First-principles data

Q: What does SevenNet-0 (machine-learned potential) give for zinc metasilicate (Ibam) (uniaxial [010] strain of +1%)?
A: The volume is 14.5 Å³/atom.
In experiments on unstrained ZnSiO3 (C2/c), the volume is 11.05 Å³/atom (diffraction).

Task: estimate the GGA-PBE result for Sr₂FeH₆ (Fm-3m).
Answer: volume 11.5 Å³/atom